{"compound": "CsNa₂Mn₃As₃", "space_group": "P4/nmm", "method": "r²SCAN", "mean atomic volume [Å^3/atom]": 24.7}
{"compound": "CuO", "space_group": "C2/c", "method": "a test of r2SCAN's magnetic order (no splitting calculated)", "average altermagnetic spin splitting (HSE06) [eV]": 0.000}
{"compound": "LiGe2N3", "space_group": "Cmc21", "method": "r²SCAN", "remark": "without LO-TO splitting", "top zone-centre optical mode [cm^-1]": 880}
{"compound": "BaSiF₆", "space_group": "F-43m", "method": "PBE0", "calculated Eg^dir [eV]": 10.77, "D_calc [g/cm^3]": 3.59, "E_compound − E_competing phases [meV per atom]": 28, "expt.": "BaSiF6 (R-3m): density = 4.279 g/cm³ (288 K)"}
{"compound": "Rb5Co2F12", "space_group": "P-1", "method": "r2SCAN+U", "heat of formation [eV per atom]": -2.60}
{"compound": "Cs2Fe(SO4)F2", "space_group": "P-1", "method": "r2SCAN+U", "remark": "the magnetic order is undecided", "maximum atomic magnetic moment μ_max [μ_B]": 3.39, "magnetization [T]": 0.00, "ferromagnetic stabilization energy relative to the lowest competing magnetic order [meV per magnetic atom]": 0.0}
{"compound": "AgGaSiTe4", "space_group": "I-4", "method": "r²SCAN", "D_calc [g/cm^3]": 5.47, "E_compound − E_competing phases [meV per atom]": -6, "cohesive energy Ec [eV per atom]": 3.02}
{"compound": "Li₂BaPb", "space_group": "Pmmn", "method": "r²SCAN", "mean atomic volume [Å^3/atom]": 29.2}
{"compound": "AgBrCl₄", "space_group": "C222₁", "method": "PBE", "heat of formation [eV per atom]": -0.17}
{"compound": "SrGa₃Te₄", "space_group": "R-3m", "method": "r2SCAN+rVV10", "net magnetization [μ_B/atom]": 0.00}
{"compound": "Cr₂SbAsO₆", "space_group": "R3", "method": "r2SCAN+rVV10", "maximum atomic magnetic moment μ_max [μ_B]": 2.32, "magnetization [T]": 0.00, "ferromagnetic stabilization energy relative to the lowest competing magnetic order [meV per magnetic atom]": -101}
{"compound": "BaAg2SnSe4", "space_group": "I222", "method": "HSEsol", "calculated VBM–CBM gap [eV]": 0.81, "expt.": "band gap = 1.42 eV (orthorhombic)"}
{"compound": "CuSO₄", "space_group": "C2/c", "method": "r²SCAN", "mean atomic volume [Å^3/atom]": 12.8, "expt.": "CuSO4 (Pnma): volume = 11.36 Å³/atom (diffraction)"}
{"compound": "K₂Li₄Mn₃S₆", "space_group": "Cmm2", "method": "r²SCAN", "net magnetization [μ_B/atom]": 0.33}
{"compound": "CuCoF₆", "space_group": "P2₁/c", "method": "r²SCAN", "heat of formation [eV per atom]": -1.91}
{"compound": "VReBr₆", "space_group": "P-62m", "method": "r2SCAN+U+rVV10", "maximum atomic magnetic moment μ_max [μ_B]": 2.16, "magnetization [T]": 0.00, "ferromagnetic stabilization energy relative to the lowest competing magnetic order [meV per magnetic atom]": -75}
{"compound": "MgHPO4", "space_group": "P21", "method": "r²SCAN", "D_calc [g/cm^3]": 2.91, "E_compound − E_competing phases [meV per atom]": 58, "cohesive energy Ec [eV per atom]": 5.04}
{"compound": "LiMnVF₆", "space_group": "P312", "method": "PBE", "mean atomic volume [Å^3/atom]": 11.6, "expt.": "LiMnVF6 (P42nm): volume = 11.72 Å³/atom (293 K, diffraction)"}
{"compound": "Rb₂NiP₂", "space_group": "Cmcm", "method": "r2SCAN with spin-orbit coupling", "energy gap at the r²SCAN level with spin–orbit interaction [eV]": 0.76}
{"compound": "LuIr₂Ge", "space_group": "I4/mmm", "system": "NSP calculation", "method": "PBE", "calculated VBM–CBM gap [eV]": 0.00}
{"compound": "SrAc2O4", "space_group": "I-42d", "method": "r²SCAN", "heat of formation [eV per atom]": -3.35}
{"compound": "CsMgFeSe₂S", "space_group": "Cmcm", "method": "r2SCAN+rVV10", "calculated VBM–CBM gap [eV]": 1.37}
{"compound": "NaCrO2(SO4)", "space_group": "Ama2", "method": "r2SCAN+U", "mean atomic volume [Å^3/atom]": 13.5}
{"compound": "Mg₃BeB₅", "space_group": "P-62m", "method": "PBE", "mean atomic volume [Å^3/atom]": 10.2}